{"formula": "Ge3Sn", "sg": "#115", "xc": "PET-OMAD-S (machine-learned potential)", "volume per atom [Å³/atom]": 25.6}
{"formula": "LaYGeI2", "sg": "#160", "case": "biaxially strained by +3% in the (0001) plane", "xc": "PBE+D3(BJ)", "volume per atom [Å³/atom]": 35.3}
{"formula": "Cu2In3", "sg": "#12", "case": "at p = 7.5 GPa", "xc": "r²SCAN", "volume per atom [Å³/atom]": 17.7}
{"formula": "In3AlAs3Bi", "sg": "#160", "xc": "PET-OMat-S (machine-learned potential)", "volume per atom [Å³/atom]": 30.4}
{"formula": "Sn7ZnO8", "sg": "#25", "xc": "r2SCAN+D3(BJ)", "volume per atom [Å³/atom]": 17.2}
{"formula": "vacancy-ordered double perovskite Rb2TeBr6", "sg": "Fm-3m", "xc": "MACE-MPA-0 (machine-learned potential)", "volume per atom [Å³/atom]": 38.4}
{"formula": "W3Mo5N8", "sg": "#187", "xc": "GGA-PBEsol", "volume per atom [Å³/atom]": 9.9}
{"formula": "Ta2CuAl", "sg": "#47", "xc": "GGA-PBEsol", "volume per atom [Å³/atom]": 15.5}
{"formula": "Mn2P", "sg": "#189", "xc": "GGA-PBEsol", "volume per atom [Å³/atom]": 11.1, "observed": "volume = 12.26 Å³/atom (diffraction)"}
{"formula": "GaAlSb2", "sg": "P-4m2", "xc": "SevenNet-0+D3(BJ) (machine-learned potential)", "volume per atom [Å³/atom]": 29.0}
{"formula": "Sb10Te3", "sg": "#166", "case": "biaxially strained by +1.5% in the (0001) plane", "xc": "GGA-PBEsol", "volume per atom [Å³/atom]": 30.9, "observed": "unstrained Sb10Te3 (R-3m): volume = 30.84 Å³/atom (293 K, diffraction)"}
{"formula": "Al8N5P3", "sg": "#156", "xc": "PBE+D3(BJ)", "volume per atom [Å³/atom]": 15.9}
{"formula": "C-type Lu2Si2O7", "xc": "GGA-PBE", "remark": "doubtful", "volume per atom [Å³/atom]": 12.9, "observed": "volume = 12.51 Å³/atom (293 K, diffraction)"}
{"formula": "ZrRu2Nb2N5", "sg": "#44", "xc": "GGA-PBE", "volume per atom [Å³/atom]": 10.6}
{"formula": "δ′-Ti2N", "sg": "I41/amd", "case": "+1.5% biaxial strain in the (001) plane", "xc": "r²SCAN", "volume per atom [Å³/atom]": 12.8, "observed": "unstrained Ti2N (I41/amd): volume = 12.58 Å³/atom (diffraction)"}
{"formula": "FeCoPdNi", "sg": "#47", "case": "biaxially strained by +3% in the (100) plane", "xc": "GGA-PBEsol", "volume per atom [Å³/atom]": 12.0}
{"formula": "Cd2PCl", "sg": "#156", "xc": "GGA-PBEsol", "volume per atom [Å³/atom]": 27.1}
{"formula": "Zn3STe2", "sg": "P-3m1", "xc": "PET-OMAD-S (machine-learned potential)", "volume per atom [Å³/atom]": 20.3}
{"formula": "AgBiO2", "sg": "#12", "xc": "LDA", "volume per atom [Å³/atom]": 17.5}
{"formula": "KPbIClBr", "sg": "#47", "xc": "LDA", "volume per atom [Å³/atom]": 39.4}
{"formula": "rock-salt ScN", "sg": "#225", "xc": "SevenNet-0 (machine-learned potential)", "volume per atom [Å³/atom]": 11.5, "observed": "volume = 10.94 Å³/atom (diffraction)"}
{"formula": "GeSi3", "sg": "P21/m", "case": "at 1.5 GPa", "xc": "GGA-PBE", "volume per atom [Å³/atom]": 20.8}
{"formula": "YLuTaNbO8", "sg": "P2", "xc": "r²SCAN", "volume per atom [Å³/atom]": 12.1}
{"formula": "rock-salt InN", "sg": "Fm-3m", "case": "-0.75% biaxial strain in the (001) plane", "xc": "MS2", "volume per atom [Å³/atom]": 12.4, "observed": "unstrained InN (P63mc): volume = 15.39 Å³/atom (diffraction)"}